formula, space group, case, theory, remark, result, observed
ordered K0.5Na0.5TlI2, "P2/m, No. 10", -, mBEEF, -, calculated smallest direct gap 3.512 eV, -
YAlN2, "P3m1, No. 156", "ε_[1-100] = +3%, uniaxial", DFT-HSE06, -, calculated smallest direct gap 3.368 eV, -
ordered Mg0.2Zn0.8S0.6Te0.4, "Imm2, No. 44", -, DFT-r2SCAN, -, calculated smallest direct gap 1.632 eV, -
ordered Ga0.8Al0.2As0.4Sb0.6, "Imm2, No. 44", -, HISS, -, calculated smallest direct gap 1.157 eV; hole mass (harmonic mean over directions) 0.149 m_e, -
CaIn2TiO6, R3, at 6 GPa, DFT-r2SCAN, -, calculated smallest direct gap 3.605 eV, -
GaGe2Sb, I-42d, at 4.5 GPa, PBEsol+D3(BJ), doubtful: the gap is so narrow that the bands may be crossed or inverted, calculated smallest direct gap 0.070 eV, -
high-pressure clinoenstatite (MgSiO3), "C2/c, No. 15", "-2.25% (001) biaxial strain, out-of-plane dimension fixed", DFT-PBEsol, -, calculated smallest direct gap 4.911 eV, "unstrained MgSiO3 (enstatite, Pbca): band gap = 8.8 eV (300 K, normal-incidence specular reflectance)"
RaAuSeF, P4/nmm, on the lattice of RaAuSF, EV93, -, calculated smallest direct gap 0.772 eV, -
LuTaSe4, "P2/c, No. 13", -3% axial strain along [010] at fixed cross-section, DFT-r2SCAN, -, calculated smallest direct gap 0.915 eV, -
YInSbAsO8, I-4m2, -, DFT-HSE06, -, calculated smallest direct gap 3.557 eV, -
ordered Sc0.5In0.5N, "P4/nmm, No. 129", -, TPSSh, -, calculated smallest direct gap 1.353 eV, -
Ba4As2HBr, "R-3m, No. 166", under biaxial strain of +1.5% in the (0001) plane, DFT-HSE06, -, "calculated smallest direct gap 2.006 eV; energy relative to the unstrained cell 2.282 meV/atom; mean in-plane stress, positive in tension 0.663 GPa", -
Cs2Hg3Ti2S8, P-1, -, DFT-PBEsol, -, calculated smallest direct gap 2.007 eV, -
ScInSe2, "P6_3/mmc, No. 194", under biaxial strain of +1% in the (0001) plane, evGW@r2SCAN, -, calculated smallest direct gap 2.545 eV, -
Tl2PtCl6, Fm-3m, -, MS2, -, calculated smallest direct gap 1.950 eV, -
GaB4As3PSb, "P1, No. 1", -2.4% axial strain along [100] at fixed cross-section, DFT-r2SCAN, -, calculated smallest direct gap 2.139 eV, -
rock-salt YN, -, "ε_[001] = +3%, uniaxial", DFT-HSE06, -, "calculated smallest direct gap 1.532 eV; energy relative to the unstrained cell 10.67 meV/atom; uniaxial stress, positive in tension 7.429 GPa", "unstrained YN (Fm-3m): smallest direct gap = 1.45 eV (powder, optical absorption edge)"
AlSBr, Pmn21, -, r2SCAN+D4, -, calculated smallest direct gap 3.199 eV, -
ordered In0.25Ga0.5Al0.25P, "P-4m2, No. 115", -, revM06, -, calculated smallest direct gap 3.395 eV, -
RbLiZn3O4, "Cm, No. 8", -, DFT-r2SCAN, -, calculated smallest direct gap 2.278 eV, -
ordered GaSe0.75S1.25, "P1, No. 1", under biaxial strain of -2.4% in the (001) plane, DD-RSH-CAM, -, calculated smallest direct gap 2.232 eV, -
ScGaN2, P3m1, -, DFT-r2SCAN, -, calculated smallest direct gap 2.669 eV, -
ordered In0.5Al0.5P, "Pmn2_1, No. 31", -, DFT-HSE06, -, calculated smallest direct gap 2.290 eV, "In0.5Al0.5P (alloy, F-43m): smallest direct gap = 2.69 eV (film, 5 K)"
MgBeCd4Se2Te4, "C2, No. 5", -, PBE0, -, calculated smallest direct gap 2.381 eV, -